## Nb2CuAl in Pmmm, +1% biaxial strain in the (001) plane, other dimensions held
LAK results
density of states within about 0.2 eV of the Fermi level: 0.567 states/eV per atom

## ordered Cd0.5Mg0.5S0.75Te0.25 in Pmmm, no. 47, at 4 GPa
r2SCAN meta-GGA results
density of states within about 0.2 eV of the Fermi level: 0.054 states/eV per atom

## rock salt lanthanum monosulphide in Fm-3m, no. 225
DFT (PBE) results
density of states within about 0.2 eV of the Fermi level: 0.562 states/eV per atom
mean Fermi velocity: 7.013 10⁵ m/s

## Be5Pd in F-43m
DFT (PBEsol) results
density of states within about 0.2 eV of the Fermi level: 0.145 states/eV per atom

## ordered Ta0.5Nb0.5C in P4/mmm, no. 123, in the TaNbN2 lattice
DFT (PBEsol) results
density of states within about 0.2 eV of the Fermi level: 0.312 states/eV per atom

## AgCeSb2 in P4/nmm, no. 129
DFT-LDA results
remark: doubtful
density of states within about 0.2 eV of the Fermi level: 1.421 states/eV per atom
spin polarisation near the Fermi level: 78.24 %

## ordered W0.5Mo0.5OS in P-6m2, no. 187
DFT-LDA results
density of states within about 0.2 eV of the Fermi level: 0.120 states/eV per atom

## Sn2HgCa in P4/mmm, no. 123
DFT (PBEsol) results
density of states within about 0.2 eV of the Fermi level: 0.519 states/eV per atom

## WC-type hafnium monosulfide
DFT (PBEsol) results
remark: doubtful
density of states within about 0.2 eV of the Fermi level: 0.070 states/eV per atom

## NiPdCoSi6 in Imm2, no. 44, ε_[010] = -0.8%, uniaxial
r2SCAN meta-GGA results
density of states within about 0.2 eV of the Fermi level: 0.138 states/eV per atom
energy relative to the unstrained cell: 0.334 meV/atom
uniaxial stress, positive in tension: -0.882 GPa

## ordered NiGe0.5Si0.5 in Pmn21, no. 31, ε_[100] = +2%, uniaxial
DFT (PBE) results
density of states within about 0.2 eV of the Fermi level: 0.277 states/eV per atom
energy relative to the unstrained cell: 1.977 meV/atom
uniaxial stress, positive in tension: 2.218 GPa

## PtSnVSe6 in P3m1, no. 156, (0001) in-plane biaxial strain of -1%
rev-vdW-DF2 results
density of states within about 0.2 eV of the Fermi level: 0.354 states/eV per atom
spin polarisation near the Fermi level: 69.97 %
largest spin moment on one atom: 1.398 μB
energy relative to the unstrained cell: 1.764 meV/atom
mean in-plane stress, positive in tension: -1.279 GPa

## α-Zr in P63/mmc
DFT (PBE) results
density of states within about 0.2 eV of the Fermi level: 1.036 states/eV per atom

## IrV3 in Pm-3n, no. 223, in the Ti3Ir lattice
DFT-LDA results
remark: doubtful
density of states within about 0.2 eV of the Fermi level: 0.729 states/eV per atom

## CuFeI4 in Cm
r²SCAN+rVV10 results
density of states within about 0.2 eV of the Fermi level: 0.703 states/eV per atom
spin polarisation near the Fermi level: -77.23 %
largest spin moment on one atom: 3.536 μB

## L12 Pd3Fe
DFT (PBE) results
density of states within about 0.2 eV of the Fermi level: 0.915 states/eV per atom
mean Fermi velocity: 2.941 10⁵ m/s
spin polarisation near the Fermi level: -50.34 %
shear modulus (Hill average): 66.48 GPa
Young's modulus (Hill average): 176.3 GPa
elastic constant C11: 223.7 GPa
measured: C11 = 206 GPa (L12 ordered (Cu3Au type), 80 K)

## PtScMgSi in P63mc, no. 186, ε_[1-100] = -1.5%, uniaxial
r2SCAN meta-GGA results
density of states within about 0.2 eV of the Fermi level: 0.262 states/eV per atom

## δ-tungsten mononitride in P-6m2, no. 187
DFT (PBE) results
density of states within about 0.2 eV of the Fermi level: 0.517 states/eV per atom
mean Fermi velocity: 6.999 10⁵ m/s

## Mo6WTa in Pm, no. 6
TPSS results
density of states within about 0.2 eV of the Fermi level: 0.541 states/eV per atom

## ZnSnCd2O4 in I4mm, on the lattice of ZnSnGe2O4
rev-vdW-DF2 results
density of states within about 0.2 eV of the Fermi level: 0.211 states/eV per atom

## BaNiSTe in Pmm2, at 4 GPa
DFT (PBEsol) results
remark: doubtful: the average over energy may be far from the value at the Fermi level itself, and can even change the other way
density of states within about 0.2 eV of the Fermi level: 0.565 states/eV per atom

## InAg in P-6m2, no. 187
DFT (PBEsol) results
density of states within about 0.2 eV of the Fermi level: 0.283 states/eV per atom

## B2 CoAl in Pm-3m, +4.5% uniaxial strain along [111], other dimensions held
DFT (PBEsol) results
density of states within about 0.2 eV of the Fermi level: 0.464 states/eV per atom
mean Fermi velocity: 3.035 10⁵ m/s
energy relative to the unstrained cell: 24.58 meV/atom
uniaxial stress, positive in tension: 14.60 GPa

## BaSi (barium monosilicide) in Cmcm, no. 63, at 0.5 GPa
DFT (PBE) results
density of states within about 0.2 eV of the Fermi level: 0.321 states/eV per atom

## TiPd3 in Pm-3m, on the lattice of TiRh3
DFT (PBE) results
remark: doubtful
density of states within about 0.2 eV of the Fermi level: 0.305 states/eV per atom

## C16 NiZr2, under biaxial strain of +3% in the (100) plane, other dimensions fixed
r2SCAN meta-GGA results
density of states within about 0.2 eV of the Fermi level: 1.000 states/eV per atom
energy relative to the unstrained cell: 23.44 meV/atom
mean in-plane stress, positive in tension: 6.492 GPa

## FePd2LiO4 in C2/m, no. 12, (010) in-plane biaxial strain of +1%
DFT (PBE) results
density of states within about 0.2 eV of the Fermi level: 0.474 states/eV per atom
spin polarisation near the Fermi level: -23.69 %
largest spin moment on one atom: 1.952 μB
energy relative to the unstrained cell: 2.026 meV/atom
mean in-plane stress, positive in tension: 3.344 GPa

## GaSbP6 in R3m, no. 160, (0001) in-plane biaxial strain of -2%
DFT-LDA results
density of states within about 0.2 eV of the Fermi level: 0.218 states/eV per atom

## TlMo3N in Pm-3m, no. 221
DFT (PBE) results
density of states within about 0.2 eV of the Fermi level: 0.622 states/eV per atom
shear modulus (Hill average): 118.5 GPa
Young's modulus (Hill average): 303.3 GPa
elastic constant C11: 442.7 GPa
elastic constant C12: 121.9 GPa
elastic constant C44: 96.67 GPa

## ordered Hf0.5Zr0.5N in C2/m, no. 12
BLYP results
density of states within about 0.2 eV of the Fermi level: 0.264 states/eV per atom

## Sr2TiCrO6 in P4/mmm, on the lattice of Sr2ZrCrO6
DFT (PBEsol) results
density of states within about 0.2 eV of the Fermi level: 0.369 states/eV per atom
spin polarisation near the Fermi level: 99.99 %
largest spin moment on one atom: 1.882 μB

## GaIn2SeS3 in P3m1, no. 156, at 3 GPa
PBE+D3 results
density of states within about 0.2 eV of the Fermi level: 0.439 states/eV per atom